{"compound": "CaMn2P2", "space_group": "I4/mmm", "system": "spins ferromagnetic", "method": "PBEsol", "lattice parameter along the a axis [angstrom]": 3.812, "c lattice constant [angstrom]": 9.885, "ρ [g cm⁻³]": 4.900, "mean distance to the closest neighbouring atom [angstrom]": 2.382}
{"compound": "IrCo5Ti6", "space_group": "Immm, orthorhombic", "system": "-1% uniaxial strain parallel to [010]", "method": "PBEsol", "lattice parameter along the a axis [angstrom]": 4.222, "b-axis length [angstrom]": 5.876, "c lattice constant [angstrom]": 12.65, "ρ [g cm⁻³]": 8.193, "mean distance to the closest neighbouring atom [angstrom]": 2.546, "minimum first-shell distance around Ir [angstrom]": 2.598}
{"compound": "InCuBr4", "space_group": "C2/m, monoclinic", "system": "-2.4% biaxial strain parallel to (100)", "method": "r2SCAN+D3(BJ)", "lattice parameter along the a axis [angstrom]": 12.84, "b-axis length [angstrom]": 3.786, "c lattice constant [angstrom]": 6.478, "ρ [g cm⁻³]": 5.327, "mean distance to the closest neighbouring atom [angstrom]": 2.638, "minimum first-shell distance around Cu [angstrom]": 2.637}
{"compound": "Zn3CdSe2Te2", "space_group": "Pmm2, orthorhombic", "method": "PBEsol", "lattice parameter along the a axis [angstrom]": 4.205, "b-axis length [angstrom]": 4.228, "c lattice constant [angstrom]": 11.93, "ρ [g cm⁻³]": 5.652, "mean distance to the closest neighbouring atom [angstrom]": 2.547}
{"compound": "Pb2TiSrO6", "space_group": "F-43m, cubic", "method": "HSE06", "lattice parameter along the a axis [angstrom]": 8.119, "ρ [g cm⁻³]": 8.016, "mean distance to the closest neighbouring atom [angstrom]": 2.146}
{"compound": "Ag3NO3Se", "space_group": "R3c", "system": "+1.5% uniaxial strain along [1-100]", "method": "r2SCAN", "lattice parameter along the a axis [angstrom]": 8.532, "c lattice constant [angstrom]": 11.52, "ρ [g cm⁻³]": 6.451, "mean distance to the closest neighbouring atom [angstrom]": 1.866, "minimum first-shell distance around Ag [angstrom]": 2.149, "longest Ag bond length in the first coordination shell [angstrom]": 2.186, "observed": "unstrained Ag3NO3Se (R3c): a = 8.462, c = 11.372 Å (crystal structure determination)"}
{"compound": "SnRb2H5F", "space_group": "I4mm, tetragonal", "method": "HSE06", "lattice parameter along the a axis [angstrom]": 5.937, "c lattice constant [angstrom]": 9.194, "ρ [g cm⁻³]": 3.214, "mean distance to the closest neighbouring atom [angstrom]": 2.126}
{"compound": "Ga2Cu3Ni3", "space_group": "Pmmm, orthorhombic", "system": "-3% biaxial strain parallel to (010)", "method": "r2SCAN", "lattice parameter along the a axis [angstrom]": 3.506, "b-axis length [angstrom]": 3.804, "c lattice constant [angstrom]": 6.712, "ρ [g cm⁻³]": 9.390, "mean distance to the closest neighbouring atom [angstrom]": 2.419, "minimum first-shell distance around Cu [angstrom]": 2.421}
{"compound": "Sn3Ge12Si", "space_group": "R3m, rhombohedral", "system": "+1.6% biaxial strain parallel to (0001)", "method": "r2SCAN", "lattice parameter along the a axis [angstrom]": 4.202, "c lattice constant [angstrom]": 80.24, "ρ [g cm⁻³]": 5.100, "mean distance to the closest neighbouring atom [angstrom]": 2.501, "minimum first-shell distance around Si [angstrom]": 2.404, "longest Si bond length in the first coordination shell [angstrom]": 2.584}
{"compound": "V5Ga4", "space_group": "I4/mmm", "system": "+0.75% biaxial strain in the (001) plane", "method": "r2SCAN", "lattice parameter along the a axis [angstrom]": 8.651, "c lattice constant [angstrom]": 3.383, "ρ [g cm⁻³]": 6.999, "mean distance to the closest neighbouring atom [angstrom]": 2.581, "minimum first-shell distance around V [angstrom]": 2.553, "longest V bond length in the first coordination shell [angstrom]": 2.973}
{"compound": "hafnium sesquioxide (Hf2O3)", "space_group": "C2/m, monoclinic", "system": "+0.75% uniaxial strain parallel to [010]", "method": "r2SCAN", "lattice parameter along the a axis [angstrom]": 5.348, "b-axis length [angstrom]": 9.238, "c lattice constant [angstrom]": 5.424, "ρ [g cm⁻³]": 10.43, "mean distance to the closest neighbouring atom [angstrom]": 2.134, "minimum first-shell distance around Hf [angstrom]": 2.101}
{"compound": "Sb7O5F11", "space_group": "C2, monoclinic", "system": "pressurized to 7.5 GPa", "method": "PBEsol", "lattice parameter along the a axis [angstrom]": 13.12, "b-axis length [angstrom]": 5.134, "c lattice constant [angstrom]": 8.759, "ρ [g cm⁻³]": 6.460, "mean distance to the closest neighbouring atom [angstrom]": 2.109, "minimum first-shell distance around O [angstrom]": 2.031}
{"compound": "Ca2SrTe3", "space_group": "C2/m, monoclinic", "system": "Immm configuration", "method": "HSE06", "lattice parameter along the a axis [angstrom]": 4.583, "b-axis length [angstrom]": 6.506, "c lattice constant [angstrom]": 13.76, "ρ [g cm⁻³]": 4.456, "mean distance to the closest neighbouring atom [angstrom]": 3.204}
{"compound": "Au2Pd3Sr", "space_group": "P6/mmm, hexagonal", "method": "r2SCAN", "lattice parameter along the a axis [angstrom]": 5.522, "c lattice constant [angstrom]": 4.480, "ρ [g cm⁻³]": 11.24, "mean distance to the closest neighbouring atom [angstrom]": 2.822}
{"compound": "Zn4CdMgSe6", "space_group": "P3m1, trigonal", "system": "-1.5% uniaxial strain parallel to [1-100]", "method": "HSE06", "lattice parameter along the a axis [angstrom]": 4.064, "c lattice constant [angstrom]": 20.28, "ρ [g cm⁻³]": 4.940, "mean distance to the closest neighbouring atom [angstrom]": 2.484, "minimum first-shell distance around Mg [angstrom]": 2.530, "longest Mg bond length in the first coordination shell [angstrom]": 2.576}
{"compound": "AlGaIn5N7", "space_group": "R3m, rhombohedral", "system": "-0.5% uniaxial strain parallel to [0001]", "method": "r2SCAN", "lattice parameter along the a axis [angstrom]": 3.194, "c lattice constant [angstrom]": 54.82, "ρ [g cm⁻³]": 7.907, "mean distance to the closest neighbouring atom [angstrom]": 2.237, "minimum first-shell distance around In [angstrom]": 2.293, "longest In bond length in the first coordination shell [angstrom]": 2.322}